1. Ag2AuBrSe3Te [Cm, no. 8]: r2SCAN cell volume per atom 28 Å³/atom
2. Pd2RhSc [P4/mmm, no. 123]: r2SCAN cell volume per atom 15 Å³/atom
3. Ag2CoO4Si [I-42m, no. 121]: r2SCAN cell volume per atom 13 Å³/atom
4. AlCuO2 [Pna21, no. 33]: PBEsol cell volume per atom 11 Å³/atom; vs observed: AlCuO2 (R-3m): volume = 10.04 Å³/atom (diffraction)
5. Ge5Si3 [Cm, no. 8], biaxially strained by -1% in the (010) plane: PBEsol cell volume per atom 21 Å³/atom
6. SSeSn4Te2 [Pmm2, no. 25]: vdW-DF-C09 cell volume per atom 29 Å³/atom
7. La6SSb2Se3 [C2, no. 5]: PET-OMat-S (machine-learned potential) cell volume per atom 30 Å³/atom
8. Hg2GeSiAs4 [I-4], +2% uniaxial strain along [001]: r2SCAN cell volume per atom 25 Å³/atom
9. HfMg2Zn2Zr7 [I4mm, no. 107]: PBEsol cell volume per atom 21 Å³/atom
10. Br2GaI [P63/mmc, no. 194], biaxially strained by -1% in the (11-20) plane: PET-OMat-S (machine-learned potential) cell volume per atom 43 Å³/atom
11. MnPdNi2 [C2/m]: r2SCAN cell volume per atom 12 Å³/atom
12. Ca4Sn2SeS7 [Pm]: r²SCANh cell volume per atom 23 Å³/atom
13. Ag2S [C2/m]: rVV10 cell volume per atom 20 Å³/atom; vs observed: Ag2S (P21/c): volume = 18.90 Å³/atom (diffraction)
14. SSe2Zn3 [Cc, no. 9]: PET-OMAD-S (machine-learned potential) cell volume per atom 21 Å³/atom
15. AgSSb [Pmn21, no. 31]: PET-OMat-S (machine-learned potential) cell volume per atom 24 Å³/atom
16. BrI2InPb [Cm, no. 8]: r²SCAN+rVV10+SOC cell volume per atom 39 Å³/atom
17. Ni4SnZr [F-43m, no. 216]: MS-B86bl cell volume per atom 13 Å³/atom
18. Ca3Cl3S2SeTl3 [Cm, no. 8], under uniaxial strain of -2% in the [100] direction: rVV10 cell volume per atom 28 Å³/atom
19. AgIrPt2 [Pmmm, no. 47]: MACE-MPA-0 (machine-learned potential) cell volume per atom 16 Å³/atom
20. HfPt2Au [I4/mmm], -0.5% biaxial strain in the (001) plane: HSE06 cell volume per atom 17 Å³/atom
21. BCuHg2S4 [I-4, no. 82], under uniaxial strain of +0.75% in the [100] direction: r2SCAN cell volume per atom 19 Å³/atom
22. Mo2Si [P-3m1]: SevenNet-l3i5 (machine-learned potential) cell volume per atom 15 Å³/atom
23. CaNb2Pt2 [I4/mmm, no. 139]: PBEsol cell volume per atom 20 Å³/atom
24. Cd4SSe2Te [Amm2, no. 38]: Stillinger-Weber (force field) cell volume per atom 28 Å³/atom
25. In4N4SZn [R3m, no. 160], biaxially strained by +1% in the (0001) plane: r2SCAN cell volume per atom 17 Å³/atom
26. CsHBrI [Pm]: r2SCAN cell volume per atom 43 Å³/atom
27. Cu2MgO4Si [C2/m, no. 12]: TM cell volume per atom 10 Å³/atom
28. HfTe2 [P-3m1, no. 164], at p = 1 GPa: LDA cell volume per atom 27 Å³/atom
29. InGa4P5 [R3m], -1% uniaxial strain along [0001]: r2SCAN cell volume per atom 21 Å³/atom
30. Ca4N4Ru [P-1, no. 2]: r²SCAN+rVV10 cell volume per atom 15 Å³/atom
31. Al2Cs2N2S [C2/m, no. 12]: LDA cell volume per atom 20 Å³/atom
32. Al2GaInO6 [R-3, no. 148], under uniaxial strain of -1% in the [0001] direction: r2SCAN cell volume per atom 10 Å³/atom